Calculated properties

Within r²SCAN+D3, permingeatite (Cu$_{3}$SbSe$_{4}$) is found to have a bulk modulus of 69 GPa. Within r²SCANh, chalcopyrite ZnSiP2 (I-42d) is found to have a bulk modulus of 95 GPa. In the lab, ZnSiP2 (I-42d) shows a bulk modulus of 97.5 GPa (powder). Within BLYP, B2 TiNi (Pm$\bar{3}$m) is found to have a bulk modulus of 146 GPa. In experiments on TiNi (Pm-3m), the bulk modulus is 140 GPa (B2). Within vdW-DF-cx, C15 ZrMo$_{2}$ (Fd$\bar{3}$m) is found to have a bulk modulus of 202 GPa. In the lab, it shows a bulk modulus of 200.4 GPa. rutile-type FeF$_{2}$ was studied in r²SCAN+U, Reuss's bound at 300 K, where its bulk modulus equals 105 GPa. As measured, it has a bulk modulus of 99.6 GPa (rutile, isothermal, ultrasonic). rock-salt CrN (Fm-3m) was studied in r2SCAN, where its bulk modulus equals 268 GPa. In the lab, it shows a bulk modulus of 257 GPa (powder, 300 K, synchrotron X-ray diffraction in a large-volume press). rock-salt CaSe (Fm$\bar{3}$m) (r2SCAN+rVV10 optimized structure) was studied in AFQMC, under hydrostatic pressure (remark: in a supercell of 8 atoms, carried to the infinite crystal by the RPA), where its bulk modulus equals 52 GPa. In the lab, it shows a bulk modulus of 51 GPa (equation of state). Within rVV10, MgIn2S4 (Imma) is found to have a bulk modulus of 66 GPa. Within PET-OMAD, Reuss's bound at 300 K, on a structure that the potential relaxed and DFT didn't, MAX-phase Ti$_{2}$AlN is found to have a bulk modulus of 136 GPa. Measurements on it find a bulk modulus of 169 GPa (MAX phase). MgCu2-type CeAl$_{2}$ was studied in AM05, where its bulk modulus equals 78 GPa. In the lab, it shows a bulk modulus of 69 GPa. Within r²SCAN+rVV10, Reuss's bound, as under hydrostatic pressure, Cl1 O1 Ti1 (Pmmn) is found to have a bulk modulus of 30 GPa. In the lab, it shows a bulk modulus of 31 GPa (orthorhombic layered oxyhalide, ambient-pressure phase, 300 K, synchrotron x-ray powder diffraction). gillespite I (BaFeSi$_{4}$O$_{10}$) was studied in r²SCAN+U, Reuss's bound, as under hydrostatic pressure, where its bulk modulus equals 83 GPa. Measurements on it find a bulk modulus of 62 GPa (gillespite I (tetragonal), single crystal, isothermal, static compression). Ba1 F4 Mg1 (Cmc2$_{1}$) was studied in HSE06+D3, where its bulk modulus equals 63 GPa. In experiments on Ba1 F4 Mg1 (Cmc21), the bulk modulus is 60.65 GPa (orthorhombic, 293 K, adiabatic, Hill average of measured single-crystal constants, ultrasonic pulse). Within BEEF-vdW, Ba2YCu4O8 (Cmmm) is found to have a bulk modulus of 94 GPa. Experimentally, it has a bulk modulus of 106 GPa (Birch equation fit to low-pressure data, with B'=39, neutron diffraction under pressure). Al was studied in r²SCAN+D3, where its bulk modulus equals 98 GPa. Experimentally, it has a bulk modulus of 76 GPa (fcc). B6 Gd1 (Pm$\bar{3}$m) was studied in PBE0, where its bulk modulus equals 183 GPa. Experimentally, it has a bulk modulus of 190 GPa (single crystal, 298 K, X-ray compression).